Simulation summary

DFT-PBEsol gives the (100) surface of InBAsP (Pmn21) (3.7 Å film) an E_vac − E_CBM of 4.1 eV.
DFT-PBEsol gives a (11-20) slab of In3Ga2P3As2 (#160) (6.1 Å thick film) an E_surf of 0.7 J/m2.
As measured, As2Se3 (phase not stated) has a formation enthalpy of -102.51 kJ/mol, or -0.21249 eV/atom (single crystal, 298.15 K). revPBE+D3(BJ) predicts that As2Se3 (#12) (remark: doubtful: it includes the strain energy of another functional's geometry) has a ΔEf of -0.1 eV atom⁻¹.
rVV10 gives a two-dimensional crystal of GeSb2S2Te2 (#160) (1L nanosheet) a ΔEf of -0.1 eV atom⁻¹.
PET-OMAD-S (machine-learned potential) gives Sn3Si (#156) a volume of 31 Å³ per atom.
PBE0 predicts that GeSi3O8 (P2/m) has a computed widest band gap in the vicinity of the Fermi level of 6.720 eV and a computed energy gap between occupied and unoccupied states of 6.720 eV.
DFT-PBE gives PdNi (#12) a unit cell dimension a of 8.939 Å, a b-axis length of 2.708 Å, a lattice parameter c of 4.510 Å, a density ρ of 10.34 g/cm³, an avg. NN distance rNN of 2.545 Å and a β (conventional cell) of 103.7 °.
DFT (LDA) gives a (101) slab of MnFe (#123) (5.9 Å thick film) (remark: doubtful: it includes the strain energy of another functional's geometry) an E_surf of 3.4 J/m2.
In experiments on the (110) surface of ZnS (F-43m), the ionisation energy is 7.5 eV ((110) face, photoemission). DFT-PBEsol gives the (110) surface of zinc-blende ZnS (F-43m) (7.6 Å film) an ionisation energy of 6.0 eV.
DFT (LDA) predicts that a (100) film of VO2 (about 11 Å thick, with Se for the outermost O) (remark: doubtful) has a maximum site-projected spin moment of 0.988 μ_B.
rev-vdW-DF2 predicts that a (101)-oriented film of LiMgN (t ≈ 12 Å, outermost Li atoms replaced with Ag) has an E_vac − E_CBM of 3.3 eV.
DFT-PBE gives K3RbSeS4 (#160) a me* of 1.98 m₀.
PET-OMAD-S (machine-learned potential) predicts that HfZrGa (#46) has a ΔEf of -0.5 eV atom⁻¹.
optB88-vdW predicts that Te-site Br (Br_Te) (site 2 of 6) in HfZrSeTe3 (#156) (1 of 18 replaced) (remark: doubtful: it includes the strain energy of another functional's geometry) has a substitutional energy of -1.1 eV.
BLYP gives Al-site Zn (Zn_Al) in Li2PdAl (#216) (1 of 8 replaced) a DOS within ~0.4 eV of EF of 0.379 states/eV per atom.
PBE+D3(BJ) predicts that WMoSe3Te (#10) has a ΔEf of -0.5 eV atom⁻¹.
DFT-PBE gives W-site vanadium in WMoGe2Si2 (#99) (1 of 4 replaced) a substitutional energy of -0.5 eV.
SevenNet-0 (machine-learned potential) gives a neutral I-site vacancy (V_I) in Li4NI (#166) (pure-element reservoirs, 24-atom supercell) a formation energy E_f of 2.9 eV.
DFT-PBE gives a (001) slab of PdNiGe (#129) (6.2 Å thick film) a computed band gap of 0.0 eV.
HSE06@PBE gives a two-dimensional crystal of BiSbSeTe2 (#11) (3L) a computed direct band gap of 0.712 eV.
DFT-PBE predicts that a (110) slab of TaNiSi (#216) (7.9 Å thick film) has an E_vac − EF of 4.8 eV.
PET-OMAD-S (machine-learned potential) predicts that TiSSe (#156) (remark: doubtful: it includes the strain energy of another functional's geometry) has a ΔEf of -1.3 eV atom⁻¹.
HSE06@PBE predicts that a (010) slab of Ga3AlAs2P2 (#8) (7.9 Å thick film) has an E_vac − E_CBM of 3.8 eV.
DFT (LDA) predicts that a (111) slab of cubic Ag2O (10.9 Å thick film) (remark: doubtful: it includes the strain energy of another functional's geometry) has an E_surf of 0.7 J/m2.
DFT-PBEsol predicts that a (100) slab of GaSb (#119) (13.6 Å thick film) has a DOS within ~0.2 eV of EF of 0.439 states/eV per atom.
PW91 predicts that SrAgAs (#194) has a computed energy gap between occupied and unoccupied states of 0.000 eV.
DFT-PBEsol gives a neutral Zr-on-Si antisite (Zr_Si) (next to 4 Ir, 2 Ta and 3 Zr) in ZrTaIr2Si2 (#31) (supercell of 24 atoms) a mean radial shift ⟨Δr⟩ of the defect's first neighbours (negative if inward) of 0.108 Å and a largest displacement of a host atom of 0.209 Å.
PBE+D3(BJ) gives a neutral Hf-site vacancy (V_Hf) (next to 2 S and 4 Se) in HfSSe (#10) (supercell of 24 atoms) a mean radial shift ⟨Δr⟩ of the defect's first neighbours (negative if inward) of -0.063 Å and a largest displacement of a host atom of 0.183 Å.
DFT (r2SCAN) predicts that NbSbO5 (#36) (remark: doubtful: it includes the strain energy of another functional's geometry) has a ΔH_mix relative to Sb2O5 (Cmcm) and Nb2O5 (Cmcm) of 16.55 meV/atom.
DFT-PBEsol predicts that Ag3Cl2F (#139) (remark: doubtful: the cell and its end members may not have kept one structure) has a ΔH_mix relative to AgF (Fm-3m) and AgCl (Fm-3m) of -6.095 meV/atom.
TPSS gives InGaSe2 (R3m) (remark: doubtful: it includes the strain energy of another functional's geometry) a ΔEf of -0.5 eV atom⁻¹.
DFT (LDA) predicts that neutral F in an interstitial position (F_i) in W2Mo2Te5SSe2 (#8) (pure-element reservoirs, 24-atom supercell) (remark: doubtful: it includes the strain energy of another functional's geometry) has a formation energy E_f of -1.9 eV.